DFT (PBEsol) run on As3 La1 O8 (Cm) (remark: doubtful) finished: hole mass (harmonic mean over directions) = 3.487 m_e
GFN1-xTB (tight binding) run on MoWS4 (molybdenum tungsten sulfide) (P-6m2), (0001) biaxial strain, ε = -0.5% (remark: doubtful: it relaxed to a cell whose proportions differ from the given one's by over 8%) finished: calculated band gap = 1.04 eV [expt.: unstrained MoWS4 (alloy, P63/mmc): band gap = 1.4 eV (photoluminescence at ambient conditions)]
rSCAN run on Ge1 S3 Zn2 (P3m1) finished: calculated smallest direct gap = 1.537 eV
DFT (PBE) run on Ca3PbF8 (calcium lead fluoride) (P4/mmm) (remark: without LO-TO splitting) finished: top optical phonon = 407 cm⁻¹
HSE06@PBE run on CdHgS2 (cadmium mercury sulfide) (P3m1), -3.6% (10-10) biaxial strain, out-of-plane dimension fixed finished: calculated smallest direct gap = 1.263 eV
DFT (PBEsol) run on InGa3O6 (indium gallium oxide) (R3) finished: lattice constant a = 5.136 Å, lattice constant c = 13.70 Å, density = 6.686 g/cm³, mean distance to the nearest neighbour = 1.956 Å
r2SCAN meta-GGA run on AgInS2 (Aem2) finished: energy relative to the I-42d order = 43.72 meV/atom
WC run on Sb2SeTe2, sheet, -0.8% biaxial strain in its plane (remark: doubtful) finished: electron affinity = 4.03 eV
r2SCAN+D3(BJ) run on RuO4 (ruthenium tetraoxide) (C2/c), at 4 GPa finished: lattice constant a = 8.743 Å, lattice constant b = 4.087 Å, lattice constant c = 7.890 Å, density = 4.354 g/cm³, mean distance to the nearest neighbour = 1.686 Å, shortest distance from O to its first shell of neighbours = 1.686 Å [expt.: RuO4 (monoclinic, C2/c) at ambient pressure: density = 3.29 g/cm³ (298 K)]
PBE+D3(BJ) run on AsNbS4 (Cm) finished: calculated band gap = 0.00 eV
WC run on In4P2NSb (R3m), +0.5% biaxial strain in the (0001) plane finished: volume = 25.5 Å³ per atom
DFT (PBE) run on Sc2In2AlN5 (scandium indium aluminum nitride) (I4mm), +0.8% uniaxial strain parallel to [001] finished: lattice constant a = 3.200 Å, lattice constant c = 22.79 Å, density = 5.931 g/cm³, mean distance to the nearest neighbour = 2.164 Å, shortest distance from N to its first shell of neighbours = 2.062 Å, longest distance from N to its first shell of neighbours = 2.605 Å
PBE+D3(BJ) run on CdI2-type stannic selenide (remark: without LO-TO splitting) finished: top optical phonon = 240 cm⁻¹
DFT (PBEsol) run on MnAl2Te4 (manganese aluminum telluride) (I-42m) finished: mean electron mass = 0.70 electron masses
PBE+D3(BJ) run on CdI2-type magnesium dibromide (P-3m1) (remark: without LO-TO splitting) finished: top optical phonon = 303 cm⁻¹
DFT (PBEsol) run on wurtzite mercury(II) telluride (remark: doubtful) finished: shear modulus (Hill average) = 13.20 GPa, Young's modulus (Hill average) = 35.84 GPa, elastic constant C11 = 60.28 GPa, elastic constant C12 = 36.76 GPa, elastic constant C13 = 27.23 GPa, elastic constant C33 = 73.01 GPa [expt.: HgTe (F-43m): shear modulus = 14.7 GPa, Young's modulus = 39.4 GPa (290 K, Hill average from single-crystal stiffnesses)]
DFT-LDA run on In3AlO6 (indium aluminum oxide) (R3) finished: mean electron mass = 0.22 electron masses
DFT (PBE) run on LaY3O6 (R3), +2.4% biaxial strain in the (0001) plane finished: hole mass (harmonic mean over directions) = 2.173 m_e
r2SCAN meta-GGA run on Ge2 O1 Te1 Zr2 (P4mm) finished: energy of formation = -1.09 eV per atom
DFT (PBEsol) run on S5 Te1 Zn6 (P3m1) finished: bulk modulus = 72 GPa
DFT (PBE) run on Al2AsSb (P-4m2) finished: mean electron mass = 0.13 electron masses
PET-OMAD-S (machine-learned potential) run on PbSn4S5 (I4/mmm) finished: elastic constant C44 = 11.23 GPa, Poisson's ratio (Hill average) = 0.315, longitudinal speed of sound in a polycrystal = 4.001 km/s, transverse speed of sound in a polycrystal = 2.079 km/s, elastic Debye temperature = 240.0 K
DFT (PBE) run on Co2NiSi6 (I4/mmm), -2.4% biaxial strain in the (001) plane finished: calculated band gap = 0.00 eV
DFT (PBEsol) run on MnZnSe2 (P3m1), -2.4% biaxial strain in the (11-20) plane finished: net moment = 1.25 μB per atom
DFT (PBEsol) run on Pb2SnMg2S5 (lead tin magnesium sulfide) (R3m) finished: volume = 22.0 Å³ per atom
PBEsol+D3(BJ) run on rutile germanium(IV) oxide (P4_2/mnm) finished: shear modulus (Hill average) = 65.48 GPa, Young's modulus (Hill average) = 178.1 GPa, elastic constant C11 = 213.3 GPa, elastic constant C12 = 211.8 GPa, elastic constant C13 = 157.0 GPa [expt.: shear modulus = 150.9 GPa (rutile, 293 K, Hill average of single-crystal elastic constants, ultrasonic pulse), Young's modulus = 378 GPa (tetragonal), C11 = 337.2 GPa (rutile structure, 298 K), C12 = 188.2 GPa (single crystal, ultrasonics), C13 = 187.4 GPa (single crystal, ultrasonics)]
MACE-MPA-0+D3(BJ) (machine-learned potential) run on Ge3 N8 Si1 Sn2 (C2), (001) biaxial strain, ε = +1.2% finished: energy relative to the unstrained cell = 3.563 meV/atom, mean in-plane stress, positive in tension = 3.779 GPa
DFT (PBEsol) run on FeSb (iron monoantimonide) (P6_3/mmc) (remark: doubtful) finished: density of states within about 0.4 eV of the Fermi level = 1.293 states/eV per atom
PW91 run on Sn2STe (Cm), -3% uniaxial strain along [100] finished: energy relative to the unstrained cell = 3.288 meV/atom, uniaxial stress, positive in tension = -1.263 GPa
DFT (PBE) run on Hf2 S3 Te1 (P3m1), at the lattice parameters of Mo2S3Te finished: density of states within about 0.2 eV of the Fermi level = 0.649 states/eV per atom
MACE-MPA-0 (machine-learned potential) run on InGa2AlO6 (indium gallium aluminum oxide) (R3) finished: bulk modulus = 184 GPa
GLLB-SC run on Cd5PbS6 (cadmium lead sulfide) (Cm), at the lattice parameters of Cd5HgS6 finished: calculated band gap = 2.11 eV